ordered Si$_{0.25}$Ge$_{1.75}$Mo (Pm) by WC => DOS within ~0.4 eV of E$_{F}$ 0.139 states/eV per atom
ordered Mg$_{0.5}$Zn$_{0.5}$O (P3m1), under biaxial strain of +1.5% in the (0001) plane by PBE => lowest zone-center optical phonon frequency (negative if imaginary) 134.2 cm^-1, mean high-frequency relative permittivity 3.809, zero-frequency electronic refractive index (directional average) 1.952
Zn$_{2}$GaAl$_{3}$O$_{8}$ (Cm), uniaxially strained by +3% along [010] by PBEsol => longest Zn–neighbour distance in the first coordination sphere 1.963 Å, average lateral strain -1.072 %
Ag2ClBr (P4/mmm) by HSE06+D3(BJ) => computed lowest direct band-gap energy E$_{dir}$ 1.523 eV
ZrNbCN (Pmm2) by PBE => ΔH$_{f}$ -0.64 eV/atom
B2PN, sheet, +1.5% biaxial strain in its plane by HSE03 => electron affinity χ 2.93 eV
Mo7W (Im-3m), -1% uniaxial strain along [001] by MACE-MPA-0 (machine-learned potential) => atomic volume 15.6 Å^3/atom
Ba$_{2}$OTe (P3m1), at 4.5 gigapascals by PBE => volumetric strain -13.88 %
BO$_{2}$N, two-dimensional crystal, uniaxial strain of +0.5% in the sheet plane, transverse to the shortest primitive vector by rev-vdW-DF2 => energy relative to the unstrained structure 0.166 meV atom⁻¹, in-plane uniaxial stress (+ tensile, − compressive) 0.666 N/m
Ta$_{2}$ReMoP$_{4}$ (Pmm2) by LDA (remark: doubtful: it includes the strain energy of another functional's geometry) => ΔH$_{f}$ -0.73 eV/atom
HfTi3N4 (C2/m), +1.5% biaxial strain in the (001) plane by r²SCAN => longest N–neighbour distance in the first coordination sphere 2.207 Å, out-of-plane strain normal to (001) -0.943 %
MnNF (Pmn21), -2% uniaxial strain along [001] by PBEsol => longest F–neighbour distance in the first coordination sphere 2.177 Å, average lateral strain 0.427 %
CoPd (P3m1), under biaxial strain of +1% in the (11-20) plane by PBE => lattice parameter a 2.693 Å, c 17.35 Å, calculated density 10.18 g/cm3, nearest-neighbor distance averaged over all atoms 2.568 Å, distance from cobalt to the closest atom in its first coordination shell 2.443 Å, longest Co–neighbour distance in the first coordination sphere 2.694 Å
ScInSiGeO7 (P1), -2.4% biaxial strain in the (001) plane by r²SCANh => computed band gap 5.00 eV
TiPt$_{3}$SSe$_{7}$ (Pm), at 3 gigapascals by PBE+D3(BJ) => computed band gap 0.00 eV
ordered W$_{0.25}$Mo$_{0.75}$Te$_{2}$ (P-6m2), uniaxially strained by +3% along [1-100] by rVV10 (remark: doubtful) => m$_{e}$* 0.60 m_0
GeCoSi (F-43m) by PBEsol => calculated density 6.555 g/cm3, nearest-neighbor distance averaged over all atoms 2.359 Å, lattice parameter a 5.449 Å, mean bond length between the Ge site and its 4 nearest neighbours 2.359 Å
V2MoRu (Fm-3m), at 4.5 GPa by PBEsol (remark: doubtful) => avg. Fermi velocity v$_{F}$ 3.195 10⁵ m/s
sodium metagermanate (Cmc2$_{1}$), under biaxial strain of +1.5% in the (001) plane by PBEsol => atomic volume 14.2 Å^3/atom; vs observed: unstrained Na2GeO3 (Cmc21): volume 13.78 Å³/atom (diffraction)
ordered Bi$_{2}$S$_{1.5}$Te$_{1.5}$ (C2/m) by PET-MAD-S 1.6+D3(BJ) (machine-learned potential) => lowest zone-center optical phonon frequency (negative if imaginary) 20.57 cm^-1
B2 caesium iodide by SevenNet-0 (machine-learned potential) => polycrystalline longitudinal sound velocity 1.917 km s⁻¹, transverse wave speed c$_{T}$ in a polycrystalline solid 1.004 km s⁻¹, Debye characteristic temperature from elastic data 89.65 K; vs observed: longitudinal speed of sound 2.225 km/s (CsCl type, 286 K, Hill average from single-crystal constants, ultrasonic pulse), transverse speed of sound 1.276 km/s (CsCl type, 286 K, Hill average from single-crystal constants, ultrasonic pulse), Debye temperature 127 K (CsCl type, 298 K)
Li$_{4}$MnCo$_{3}$O$_{8}$ (R-3m), -3% biaxial (0001) strain at constant perpendicular cell length by PBEsol (remark: doubtful) => DOS within ~0.4 eV of E$_{F}$ 0.290 states/eV per atom
MgCuP (Pnma), [100], [001] shear strain component = +4.5% by LDA => energy relative to the unstrained structure 5.633 meV atom⁻¹, shear stress τ 2.823 GPa
ordered Zr$_{0.5}$Ti$_{0.5}$N (P4/mmm) by PBEsol (remark: without LO-TO splitting) => maximum zone-center phonon frequency (no LO-TO splitting) 581 cm^-1